DFT results

MoTe2 [P-6m2], sheet, 1 layer | LDA | E_vac − E_CBM 4.0 eV [measured: MoTe2 (P63/mmc): electron affinity 4.14 eV (film, 5.6 nm, UPS valence edge combined with the Tauc gap)]
Pb3SnS4 [P21/m], (010) surface, 10.3 Å film | r2SCAN | E_vac − E_CBM 3.6 eV
SrAsH [P2_1/m], (110) slab, 15.8 Å film | HSE06 | E_vac − E_CBM 2.6 eV
Ge3SeTe2 [P3m1], (11-20) slab, 8.2 Å film | LAK | E_vac − E_CBM 4.0 eV
UNI [P4/nmm], sheet, 1 layer | HSE06+D3(BJ) (remark: doubtful) | E_vac − E_CBM 3.8 eV
ordered Hg0.5Zn0.5Se [Cm], (010) slab, 6.2 Å film | SG4 | E_vac − E_CBM 4.2 eV
HfSSe, sheet | r2SCAN | E_vac − E_CBM 5.1 eV
ZrSnBr6 [R-3], (11-20) slab, 13.6 Å film | HISS (remark: doubtful: the cells may differ in a second way, such as a distortion that only some of them made, so their differences needn't come from the stated change) | E_vac − E_CBM 4.1 eV
Rb2MgHF3, (100) film, about 10 Å thick ({100} on the underlying tetragonal axes), with Tl for the outermost Rb | HSEsol | E_vac − E_CBM 2.5 eV
La2Ni2O5 [P42/m], (110) surface, 9.3 Å film | PBEsol | E_vac − E_CBM 2.1 eV
β-NaFeO2-type InLiS2, (100) slab, 6.9 Å film | r2SCAN | E_vac − E_CBM 4.0 eV
ordered HfS1.5Se0.5 [Pm], sheet, 1 layer | r²SCAN+D3(BJ) | E_vac − E_CBM 5.1 eV
AuTlBr4 [C2/m], sheet, 1 layer | rVV10 | E_vac − E_CBM 5.8 eV
In3P2As [P6_3mc], (10-10) slab, 3.6 Å film | HSEsol | E_vac − E_CBM 3.3 eV
Ga4Se3S [C2/m], sheet, 3 layers | PBEsol+D3(BJ) (remark: doubtful) | E_vac − E_CBM 4.0 eV
LiLuSTe [P3m1], (11-20) surface, 12.2 Å film | r²SCAN+D3(BJ)+SOC | E_vac − E_CBM 3.0 eV
InBiSb2Se6 [Cm], sheet, 1 layer | HSEsol (remark: doubtful) | E_vac − E_CBM 4.6 eV
CaAuBiSe3 [P21/m], (010) surface, 4.0 Å film | HLE17 | E_vac − E_CBM 4.8 eV
Li3ClI2 [Imm2], (100) surface, 4.3 Å film | r2SCAN | E_vac − E_CBM 1.6 eV
ScIn4N5, (100) film, about 7 Å thick ({310} on the underlying cubic axes), with Y for the outermost In | r2SCAN | E_vac − E_CBM 2.8 eV
SnGa2I6 [R3], sheet, 4 layers | rVV10 | E_vac − E_CBM 4.2 eV
ZnCd2S2Te [P3m1], (11-20) slab, 6.2 Å film | vdW-DF2 | E_vac − E_CBM 4.5 eV
half-Heusler TiIrAs [F-43m], (110) surface, 8.3 Å film | HSE06 | E_vac − E_CBM 4.0 eV
ZrCaO3 [Cmcm], (010) slab, 20.7 Å film | r2SCAN | E_vac − E_CBM 1.0 eV
KP [P2_12_12_1], (100) slab, 9.0 Å film | r2SCAN | E_vac − E_CBM 2.3 eV
BaH2TeO2F4 [Pmn21], (100) surface, 12.3 Å film | HSE06 | E_vac − E_CBM 1.5 eV
MgGaAs [C2], (001) surface, 22.5 Å film | r2SCAN | E_vac − E_CBM 3.0 eV
α-UO3 [P-3m1], (10-10) slab, 9.8 Å film | r²SCAN+D3(BJ) | E_vac − E_CBM 5.8 eV
ordered Mg0.5Hg0.5Se [Pna2_1], (100) slab, 7.4 Å film | TM | E_vac − E_CBM 4.2 eV
Rb2TeO2F4 [C2/m], (110) slab, 20.7 Å film | HISS | E_vac − E_CBM 1.5 eV
NaHS [R3m], (11-20) slab, 11.1 Å film | HSE06 | E_vac − E_CBM 1.9 eV
TaInO4 [Cmmm], (100) slab, 6.8 Å film | PBEsol | E_vac − E_CBM 5.8 eV